Within PBEsol, orthorhombic tridymite (silicon(IV) oxide) (space group #20) is found to have a lattice constant a of 4.975 Å, a lattice constant b of 8.842 Å, a lattice constant c of 8.331 Å, a density of 2.178 g/cm³, a mean distance to the nearest neighbour of 1.624 Å and a shortest distance between two atoms of 1.619 Å. As measured, it has a = 5.034, b = 8.755, c = 8.212 Å (diffraction, on the paper's own axes) and a density of 2.26 g/cm³ (α-tridymite, natural mineral).
Al<sub>16</sub>P<sub>11</sub>SAs<sub>4</sub> (space group #8) was studied in r2SCAN, where its lattice constant a equals 12.78 Å, its lattice constant b equals 15.59 Å and its lattice constant c equals 9.301 Å.